DFT results

Calculations on lithium calcium germanate [I-42m] with HSE06@PBE yield a calculated minimum direct band gap of 6.189 eV. With DFT-PBE, we obtain for Zr3TiMn8 [P3m1] a unit-cell parameter a of 4.872 Å and a cell length c of 8.144 Å. Calculations on cubic barium dichloride with HSE06@PBE yield a calculated minimum direct band gap of 6.937 eV. With SevenNet-l3i5 (machine-learned potential), we obtain for rock salt indium mononitride [Fm-3m] (on the lattice of ZrN) (remark: without LO-TO splitting) a maximum zone-center phonon frequency (no LO-TO splitting) of 329 cm^-1. In the lab, InN (F-43m) shows a highest zone-centre phonon of 457 cm⁻¹ (film, Raman scattering). Calculations on Ba2Sn2Se3Te3 [P-6m2] with DFT (r2SCAN) yield a N(E) within ~0.2 eV of EF of 0.369 states/eV per atom. With DFT (LDA), we obtain for NiCu7 [C2/m] a K0 of 208 GPa. Calculations on Ni3ZnO4 [Pm-3n] with DFT-PBEsol yield a N(E) within ~0.4 eV of EF of 0.366 states/eV per atom. Calculations on CGeSi4 [P3m1] with DFT (r2SCAN) yield a V/N of 17 Å³ per atom. Calculations on Pb4S3Se [R-3m] (-1% biaxial strain in the (0001) plane) with DFT-PBE (remark: doubtful: the gap is so narrow that the bands may be crossed or inverted) yield a calculated band gap Eg of 0.1 eV. With HSE06@PBE, we obtain for BaSrIn2O5 [Cc] (+1.5% uniaxial strain along [100], other dimensions held) a calculated band gap Eg of 2.2 eV. Calculations on NaGe2N3 [Cmc2_1] (-1.5% uniaxial strain along [010]) with DFT-PBE yield a distance from germanium to the furthest atom in its first coordination sphere of 1.894 Å and an average strain perpendicular to the loading direction of 0.372 %. With DFT (LDA), we obtain for Ga3P2As [Cc] (-3% biaxial strain in the (001) plane) a calculated band gap Eg of 1.1 eV.